DFT-LDA predicts that perovskite CsCdF3 ((001) plane strained biaxially by -1%) (remark: doubtful) has a direction-averaged hole mass m_h (harmonic mean) of 0.994 m0. PBEsol+D3(BJ) gives gallium aluminum arsenide (GaAlAs2) (space group No. 156) a theoretical bandgap energy of 0.8 eV. DFT (PBEsol) gives NbRuSb half-Heusler a mass density of 9.141 g/cm³, a mean nearest-neighbor separation of 2.651 Å, a lattice parameter a of 6.122 Å and a ⟨d⟩ from the Ru site to its 8 NNs of 2.651 Å. Measurements on it find a = 6.137 Å (experimental value quoted from Evers et al.). GLLB-SC gives antifluorite Li2S (space group No. 225) ((111) plane strained biaxially by -1.2%) a direction-averaged hole mass m_h (harmonic mean) of 0.829 m0.